Benchmark for Ti3SiC2 (P63/mmc)

Bulk modulus: calculated: DFT-r2SCAN 193 GPa; PBE0 208 GPa; MS2 197 GPa; DFT-PBE 184 GPa; LAK 196 GPa; r2SCAN+D3 200 GPa; DFT (LDA) 207 GPa; r2SCANh 201 GPa; RPBE 175 GPa; optB86b-vdW 191 GPa; PET-OMat, Reuss's bound at 300 K, on a structure that the potential relaxed and DFT didn't 176 GPa; DFT-HSE06 205 GPa; DFT-PBEsol 197 GPa; r2SCAN, Reuss's bound at 300 K 186 GPa | lab: 190 GPa; 187 GPa (polycrystal)
Volume: calculated: PBE0 11.78 Å³/atom; DFT-r2SCAN 12.01 Å³/atom; DFT-PBEsol 11.74 Å³/atom; revTPSS 11.88 Å³/atom; HSEsol 11.59 Å³/atom; DFT-HSE06 11.81 Å³/atom; HSE06+D3 11.33 Å³/atom; r2SCAN+rVV10 11.94 Å³/atom; vdW-DF3-opt2 11.9 Å³/atom; DFT-PBE 12.08 Å³/atom; MACE-MPA-0 (machine-learned potential) 12.03 Å³/atom; PET-MAD-S 1.6 (machine-learned potential) 12.08 Å³/atom; PET-OMAD-S (machine-learned potential) 11.74 Å³/atom; HSE03 11.84 Å³/atom | lab: 11.89 Å³/atom (diffraction); 12.06 Å³/atom (diffraction)
Poisson's ratio: calculated: revPBE 0.196; DFT-r2SCAN 0.195; PBE0 0.191; DFT (LDA) 0.201; OFR2 0.202; vdW-DF2 0.201; PET-OMAD-S (machine-learned potential) 0.207; DFT-PBEsol 0.195; optB86b-vdW 0.199; DFT-HSE06 0.192; DFT-PBE 0.198; PBE+D3 0.195; optB88-vdW 0.201; RPBE 0.196 | lab: 0.192 (polycrystal, 298 K, resonant ultrasound spectroscopy); 0.2 (298 K)
Young's modulus: calculated: PET-OMAD-S (machine-learned potential) 318.8 GPa; rVV10 324 GPa; rev-vdW-DF2 343 GPa; DFT (LDA) 373 GPa; optB88-vdW 330 GPa; DFT-HSE06 379 GPa; r2SCAN+D4 361 GPa; DFT-PBEsol 360 GPa; LAK 360 GPa; r2SCAN0 394 GPa; HSEsol 396 GPa; PBE0 385 GPa; DFT-r2SCAN 354 GPa; DFT-PBE 334 GPa | lab: 339 GPa; 330 GPa (approximate)
Mean speed of sound: calculated: DFT-r2SCAN 6.32 km/s | lab: 6.2 km/s (polycrystal)
Band gap: calculated: MS1 0.00 eV; vdW-DF2 0.00 eV; WC 0.00 eV; BLYP 0.00 eV; DFT-r2SCAN 0.00 eV; SCAN+rVV10 0.00 eV; DFT (LDA) 0.00 eV; DFT-HSE06 0.00 eV; HSEsol 0.00 eV; TPSS 0.00 eV; DFT-PBE 0.00 eV; rSCAN 0.00 eV; SCAN 0.00 eV; DFT-PBEsol 0.00 eV | lab: 0 eV (a metal, no gap)
Lattice constant a: calculated: DFT-r2SCAN 3.067 Å; DFT-HSE06 3.048 Å; BEEF-vdW 3.071 Å; revTPSS 3.056 Å; DFT-PBEsol 3.042 Å; DFT-PBE 3.073 Å; OFR2 3.062 Å; r2SCAN+D4 3.06 Å; r2SCANh 3.057 Å; SCAN 3.06 Å; BLYP 3.118 Å; DFT (LDA) 3.021 Å; HSE06+D3 3.006 Å; RPBE 3.092 Å | lab: 3.068 Å (Ti3SiC2 type); 3.065 Å (diffraction); 3.066 Å (powder, X-ray diffraction)
Lattice constant c: calculated: OFR2 17.6 Å; rev-vdW-DF2 17.64 Å; r2SCANh 17.64 Å; PBE0 17.57 Å; AM05 17.57 Å; DFT-PBEsol 17.58 Å; DFT (LDA) 17.43 Å; optB88-vdW 17.68 Å; rVV10 17.75 Å; vdW-DF3-opt2 17.62 Å; DFT-HSE06 17.61 Å; LAK 17.76 Å; DFT-r2SCAN 17.68 Å; DFT-PBE 17.73 Å | lab: 17.635 Å (diffraction); 17.68 Å (diffraction); 17.672 Å (312 MAX phase, hexagonal, 300 K, powder XRD)